- KPdFeF5 in Imma: r2SCAN magnetization M 0.0 μB per atom
- Hf2ZrTaSe8, 2D sheet, in-plane uniaxial ε = -0.5%, ⊥ shortest lattice translation: PBEsol workfunction 5.1 eV
- CdZn2Te3 in C2221, +2.25% biaxial strain in the (100) plane, other dimensions held: r2SCAN hole effective mass (harmonic mean over directions) 0.238 m0, energy relative to the unstrained structure 8.558 meV/atom, mean in-plane stress σ_∥ (positive = tensile) 2.041 GPa
- SrAl2ZrO6 in P4/mmm: SCAN elastic Debye temperature θ_D 808.0 K
- nickeline (NiAs) in P63/mmc, -2.4% biaxial strain in the (0001) plane, other dimensions held: PBE (remark: without LO-TO splitting) highest optical phonon frequency at Γ 282 cm-1
- WMo2 in I4/mmm, No. 139: PBE atomic volume 16 A^3/atom
- PTaC2 in P3m1, No. 156: r2SCAN+rVV10 N(E) within ~0.4 eV of E_F 0.191 states/eV per atom
- MnFe2Pd9 in P4/mmm, No. 123, using the MnFe2Ni9 cell parameters: LDA (VWN) N(E) within ~0.4 eV of E_F 0.951 states/eV per atom, electron spin polarization in an energy window around E_F -14.73 %, largest single-site spin moment (m_max) 3.220 μB
- ordered Sn0.125Si0.875 in Pm, No. 6, (100) in-plane biaxial strain of +1.5%, no out-of-plane cell relaxation: HSE03 theoretical direct band gap 0.503 eV
- GaAl2As2Bi in P3m1, No. 156: PET-OMAD-S (machine-learned potential) C44 24.61 GPa, VRH Poisson's ratio 0.291, v_L (polycrystal) 4.130 km s⁻¹, isotropic aggregate V_S 2.241 km s⁻¹, elastic Debye temperature θ_D 252.6 K
- ordered In0.5Ga0.5S, 2D sheet: PBE (remark: doubtful) electron affinity 4.4 eV
- rock-salt AgBr in Fm-3m, +0.5% biaxial strain in the (111) plane: AM05 energy relative to the unstrained structure 0.076 meV/atom, mean in-plane stress σ_∥ (positive = tensile) 0.100 GPa
- NaCoZr2F11 in C2/m, No. 12, -1% axial strain in the [010] direction: PBEsol largest single-site spin moment (m_max) 2.565 μB, tension-positive uniaxial stress -1.351 GPa
- CdMnTe2 in Cm, -1.5% biaxial strain in the (001) plane: PBE magnetization M 0.0 μB per atom
- 1T-HfSe2 in P-3m1, No. 164, -0.5% axial strain in the [11-20] direction: rev-vdW-DF2 (remark: without LO-TO splitting) highest optical phonon frequency at Γ 225 cm-1
- Mo5B2Si in I4/mcm: vdW-DF2 N(E) within ~0.4 eV of E_F 0.646 states/eV per atom
- w-InN, +2.4% equibiaxial strain in (0001): PET-OMat-S (machine-learned potential) (remark: without LO-TO splitting) highest optical phonon frequency at Γ 519 cm-1 [measured: InN (F-43m): highest zone-centre phonon 457 cm⁻¹ (film, Raman scattering)]
- BaSrZr2O6 in Amm2, No. 38, -2.4% axial strain in the [001] direction: r2SCAN theoretical band-gap energy 3.7 eV
- CoPb3S4 in Cmmm, No. 65, using the SnPb3S4 cell parameters: PBE magnetization M 0.4 μB per atom
- ZrTa2C2Si in P-3m1, No. 164: PBE N(E) within ~0.2 eV of E_F 0.593 states/eV per atom
- YAlN2 in P-6m2: PBEsol C13 84.56 GPa, C33 298.1 GPa, C44 118.1 GPa, VRH Poisson's ratio 0.344
- GeSe, 2D sheet, +0.75% in-plane biaxial strain: PBE theoretical direct band gap 1.254 eV
- Ca4Ga2Mn2O11 in P4/mmm, No. 123: PBE (remark: not the ground state) atomic volume 12 A^3/atom
- Tl2Y2S3O in Pm: MACE-MPA-0 (machine-learned potential) (remark: without LO-TO splitting) highest optical phonon frequency at Γ 416 cm-1
- hexagonal Ge2Sb2Te5, uniaxial [11-20] strain of +2%, laterally clamped: rev-vdW-DF2 avg. NN distance r_NN 3.001 Å, minimum distance from Te to its nearest neighbors 2.987 Å, maximum first-shell bond length around tellurium 3.211 Å
- 1T-SnSe2 in P-3m1, No. 164, +1.5% axial strain in the [1-100] direction: HSE06@PBE theoretical band-gap energy 0.8 eV [measured: unstrained SnSe2 (P-3m1): band gap 1.05 eV (approximate value)]
- beta-ZnP2O6, -1% axial strain in the [010] direction: PBEsol a-axis lattice constant 7.695 Å, unit-cell edge length b 7.588 Å, cell length c 16.48 Å, density 3.085 g/cm³, avg. NN distance r_NN 1.563 Å, minimum distance from P to its nearest neighbors 1.488 Å [measured: ZnP2O6 (Cc): a = 7.635, b = 7.608, c = 16.335 Å (single crystal, 293 K, single-crystal X-ray diffraction, on the paper's own axes); unstrained ZnP2O6 (amorphous): density 2.88 g/cm³ (melt-quenched glass)]
- TiWCN in R3m, No. 160: PW91 N(E) within ~0.2 eV of E_F 0.336 states/eV per atom, mean Fermi velocity ⟨v_F⟩ 6.104 10⁵ m/s
- GaSn2 in P2: PBEsol atomic volume 24 A^3/atom
- Pb2SeTe in P2/m, P2/m order: LDA (remark: doubtful: it includes the strain energy of another functional's geometry) relative energy E_rel (reference: Pm ordering) 0.035 meV/atom
- Ru3Ir in Imm2, No. 44, +0.8% equibiaxial strain in (100): PBEsol N(E) within ~0.2 eV of E_F 0.804 states/eV per atom, mean Fermi velocity ⟨v_F⟩ 5.958 10⁵ m/s, energy relative to the unstrained structure 3.988 meV/atom, mean in-plane stress σ_∥ (positive = tensile) 5.884 GPa
- L10 PtPd, -1% equibiaxial strain in (001): MACE-MPA-0 (machine-learned potential) atomic volume 15 A^3/atom